Calculations on GaNbO4 in F-43m, No. 216 (uniaxial [110] strain of +1.5%) with DFT (PBEsol) yield a volume of 25.1 A^3/atom. When unstrained GaNbO4 (C2) is measured, the volume is 12.59 Å³/atom (diffraction).

Calculations on SrCaO2 in R-3m, No. 166 with DFT (PBEsol) yield a volume of 15.1 A^3/atom.

With DFT (r2SCAN), we obtain for Cd2ZnS2Te in I-4m2, No. 119 a volume of 26.2 A^3/atom.

With MACE-MPA-0 (machine-learned potential), we obtain for YTa2Ni2 in I4/mmm a volume of 18.0 A^3/atom.